Within Stillinger-Weber (force field), a 2D slab of WMoSe4 (-1% biaxial strain in its plane) is found to have a lowest zone-center optical phonon frequency (negative if imaginary) of 121.9 cm^-1. GaZn (space group No. 187) was studied in PET-OMAD-S (machine-learned potential) (remark: doubtful: it relaxed to a cell whose proportions differ from the given one's by over 8%), where its lowest zone-center optical phonon frequency (negative if imaginary) equals 43.03 cm^-1. stishovite (SiO2) (space group P42/mnm) (at 5 GPa) was studied in r2SCAN meta-GGA, where its lowest zone-center optical phonon frequency (negative if imaginary) equals 227.2 cm^-1. D022 NbAl3 (+0.75% biaxial strain in the (001) plane) was studied in MACE-MPA-0 (machine-learned potential), where its lowest zone-center optical phonon frequency (negative if imaginary) equals 184.3 cm^-1. Within PET-OMAD-S (machine-learned potential), HfWO5 (space group No. 6) is found to have a lowest zone-center optical phonon frequency (negative if imaginary) of -76.64 cm^-1. half-Heusler LiMgP (space group F-43m) (+1% uniaxial strain along [110], other dimensions held) was studied in GGA-PBEsol, where its lowest zone-center optical phonon frequency (negative if imaginary) equals 298.6 cm^-1, its mean high-frequency relative permittivity equals 7.039 and its orientationally averaged refractive index in the long-wavelength limit equals 2.653. ZnIn2S4 (space group No. 82) was studied in GGA-PBEsol, where its lowest zone-center optical phonon frequency (negative if imaginary) equals 80.79 cm^-1, its mean high-frequency relative permittivity equals 6.453 and its orientationally averaged refractive index in the long-wavelength limit equals 2.540. Measurements on ZnIn2S4 (R3m) find a refractive index of 2.5 (single crystal, at 480 nm, interference fringes at 10 micrometre wavelength). Measurements on ZnIn2S4 (phase not stated) find an electronic permittivity of 6 (in the basal plane, 300 K, uniaxial (non-spinel) modification, infrared). Pb3SnTi2O9 (space group Cm) was studied in DFT-LDA, where its lowest zone-center optical phonon frequency (negative if imaginary) equals -44.86 cm^-1.